{"compound": "3R-MoSSe", "system": "2D sheet, 2-layer slab", "method": "HSEsol", "calculated direct band gap [eV]": 1.607}
{"compound": "GeSiO4(010) surface", "space_group": "Cmmm", "system": "9.3 Å thin film", "method": "vdW-DF-cx", "calculated direct band gap [eV]": 1.582}
{"compound": "YBiI6", "space_group": "R3", "method": "HSE06@PBE", "calculated direct band gap [eV]": 3.714}
{"compound": "SiGe", "space_group": "Amm2", "system": "(010) surface, 5.9 Å film, hydrogen-capped", "method": "r2SCAN meta-GGA", "calculated direct band gap [eV]": 1.633}
{"compound": "MgZn4S5(100) surface", "space_group": "I-4", "system": "8.6 Å thin film", "method": "PBE0@PBE", "calculated direct band gap [eV]": 3.550}
{"compound": "rock-salt BaTe", "space_group": "Fm-3m", "system": "(110) surface, 12.5 Å film", "method": "revPBE+D3(BJ)", "calculated direct band gap [eV]": 1.336}
{"compound": "Mo2SSe3", "space_group": "Pmn21", "system": "sheet, 2 layers", "method": "rev-vdW-DF2", "calculated direct band gap [eV]": 1.235}
{"compound": "skippenite (Bi2Se2Te)", "system": "2D sheet, 2-layer slab", "method": "HSE06@PBE", "calculated direct band gap [eV]": 1.299, "experiment": "bulk Bi2Se2Te (alloy, R-3m): band gap = 0.25 eV (ARPES at 10-80 K)"}
{"compound": "matlockite-type BaFI(100) surface", "system": "6.9 Å thin film", "method": "DFT (PBE)", "calculated direct band gap [eV]": 3.538}
{"compound": "Zn2HfSnO6(010) surface", "space_group": "P21/c", "system": "10.7 Å thin film", "method": "DFT-LDA", "calculated direct band gap [eV]": 1.799}
{"compound": "beta-Si3N4(0001) surface", "system": "7.2 Å thin film", "method": "HSE06@PBE", "calculated direct band gap [eV]": 3.355, "experiment": "bulk Si3N4 (Fd-3m): band gap = 4.85 eV (powder, soft X-ray emission and absorption)"}
{"compound": "HfOS(001) surface", "space_group": "P213", "system": "11.3 Å thin film", "method": "DFT (PBE)", "calculated direct band gap [eV]": 2.105}
{"compound": "NbSiC2(11-20) surface", "space_group": "R3m", "system": "6.4 Å thin film", "method": "DFT (PBE)", "remark": "doubtful: the gap is so narrow that the bands may be crossed or inverted", "calculated direct band gap [eV]": 0.271}
{"compound": "CdMgSTe(11-20) surface", "space_group": "P3m1", "system": "8.6 Å thin film", "method": "HSE06@PBE", "calculated direct band gap [eV]": 2.693}
{"compound": "InGaSe2", "space_group": "R3m", "system": "2D sheet, 3-layer slab", "method": "HSE06@PBE", "calculated direct band gap [eV]": 1.400}
{"compound": "CdZnS2", "space_group": "R3m", "method": "DFT (PBE)", "calculated direct band gap [eV]": 1.272}
{"compound": "wurtzite CdTe", "space_group": "P63mc", "method": "HSE06@PBE", "calculated direct band gap [eV]": 1.484, "experiment": "CdTe (P63mc): band gap = 1.47 eV (film, UV-Vis absorption)"}
{"compound": "LiInO2", "space_group": "R-3m", "system": "(11-20) surface, 6.4 Å film", "method": "PBE0@PBE", "calculated direct band gap [eV]": 3.884}
{"compound": "AlGaCl6", "space_group": "C2", "system": "2D sheet, 1-layer", "method": "PBE0@PBE", "calculated direct band gap [eV]": 6.149}
{"compound": "Si", "method": "HSE06@PBE", "calculated direct band gap [eV]": 3.282, "experiment": "smallest direct gap = 3.4 eV (298 K, at Γ)"}
{"compound": "zinc-blende AlN(110) surface", "system": "7.8 Å thin film", "method": "DFT (PBE)", "calculated direct band gap [eV]": 2.668, "experiment": "AlN (F-43m): smallest direct gap = 5.93 eV (film, spectroscopic ellipsometry)"}
{"compound": "RbO", "space_group": "Immm", "method": "HSE06@PBE", "calculated direct band gap [eV]": 3.589}
{"compound": "In2AlAs2Sb", "space_group": "Imm2", "system": "(010) surface, 4.3 Å film", "method": "PBE+D3", "calculated direct band gap [eV]": 1.111}
{"compound": "PtS2", "space_group": "P-3m1", "system": "2D sheet, 3-layer slab", "method": "HSE06 hybrid DFT", "calculated direct band gap [eV]": 1.779}